As2SSe2 (C2/m, monoclinic)
functional: rVV10
bulk elastic modulus: 29 GPa

Li2TlAsBr6 (R-3)
functional: LDA
volume: 28.0 A^3/atom

Janus SnSSe (P3m1), +1% uniaxial strain along [11-20]
functional: PBEsol+D3(BJ)
calculated band-gap energy: 0.75 eV
measured: SnSSe (alloy, P-3m1): band gap = 1.59 eV (nanostructure, diffuse reflectance)

Al3CuPtRu (I4/mmm, tetragonal)
functional: PBEsol
volume: 13.3 A^3/atom